Calculated properties

CdZn7Se2Te6 [Pmm2], +1.6% biaxial strain in the (010) plane by DFT (r2SCAN) => V/N 28.4 A^3/atom
LuCuSe2 [Pnma] by PET-OMat-S (machine-learned potential) => V/N 22.6 A^3/atom
CsCuO [Cmcm] by DFT (PBEsol) => V/N 25.4 A^3/atom; vs observed: volume = 25.60 Å³/atom (diffraction)
RhSi2 [Fm-3m] by MS-B86bl => V/N 15.0 A^3/atom
Al4AsSb3 [Pmm2] by DFT (PBEsol) => V/N 27.5 A^3/atom
Lu2Y2GaN5 [R-3m] by PBE0 => V/N 13.0 A^3/atom
MgZn4S3Se2 [R3m], +2.4% uniaxial strain along [1-100] by hybrid DFT (HSE06) => V/N 22.0 A^3/atom
AlIn3AsBi3 [Pmm2] by DFT (PBEsol) => V/N 33.5 A^3/atom
CuAgSO4 [I-4] by DFT (PBEsol) => V/N 13.0 A^3/atom
zinc-blende SiGe [F-43m] by vdW-DF-cx => V/N 21.9 A^3/atom
TiO2 [C2/m] by hybrid DFT (HSE06) => V/N 11.6 A^3/atom; vs observed: TiO2 (P42/mnm): volume = 10.41 Å³/atom (diffraction)
BiSbOS2 [P4/nmm], +3% biaxial strain in the (001) plane by SevenNet-l3i5+D3(BJ) (machine-learned potential) => V/N 21.1 A^3/atom
MgGa2Se4 [P-42m] by hybrid DFT (HSE06) => V/N 25.6 A^3/atom
MgGe4O9 [C2] by MACE-MPA-0 (machine-learned potential) => V/N 11.9 A^3/atom
KAgBr2 [P4/nmm] by r2SCAN+D3(BJ)-ATM => V/N 32.4 A^3/atom
Ga2Al3P5 [I-4m2], at 3 GPa by DFT (LDA) => V/N 19.3 A^3/atom
CaMgGe2Al [I-4m2] by DFT (r2SCAN) => V/N 21.1 A^3/atom
CaHgO2 [P63/mmc] by rVV10 => V/N 17.8 A^3/atom
SnSi4 [Imma] by DFT (PBEsol) => V/N 22.4 A^3/atom
BaAu2SnS2Se2 [C2] by DFT (r2SCAN) => V/N 28.3 A^3/atom
YCuSi [P4/nmm] by r2SCAN+rVV10 => V/N 18.2 A^3/atom; vs observed: YCuSi (P63/mmc): volume = 18.49 Å³/atom (diffraction)
LiO [P-6m2] by DFT (r2SCAN) => V/N 8.1 A^3/atom; vs observed: LiO (P63/mmc): volume = 8.47 Å³/atom (diffraction)
NaBaNb2O6 [P4/mmm] by DFT (r2SCAN) => V/N 13.1 A^3/atom
LiTlS [P3m1] by DFT (PBEsol) => V/N 22.8 A^3/atom